Within PBE+U, Ag4Mn2O5 [Fddd] is found to have an average volume per atom of 14 Å³ per atom.
BaZn2PAs [P4mm] was studied in PBEsol, where its average volume per atom equals 25 Å³ per atom.
Within PET-OMat-S (machine-learned potential), Zr2GeSiO8 [P-4m2] (+3% biaxial strain in the (100) plane) is found to have an average volume per atom of 25 Å³ per atom.
In4AlGaAs2Sb4 [Cm] (-1% equibiaxial strain in (010)) was studied in PBEsol, where its average volume per atom equals 30 Å³ per atom.
Within PBE, InAl3P2As2 [Pmm2] (P = 1.5 GPa) is found to have an average volume per atom of 23 Å³ per atom.
V2O5 [P2/m] (at 5 GPa) was studied in PBE, where its average volume per atom equals 13 Å³ per atom. When V2O5 (Pmmn) at ambient pressure is measured, the volume is 12.65 Å³/atom (diffraction).
TaWMo2P4 [Amm2] (+2% biaxial strain in the (001) plane) was studied in PET-OMat-S (machine-learned potential), where its average volume per atom equals 15 Å³ per atom.
NbNi4 [I4/m] was studied in PBEsol, where its average volume per atom equals 12 Å³ per atom.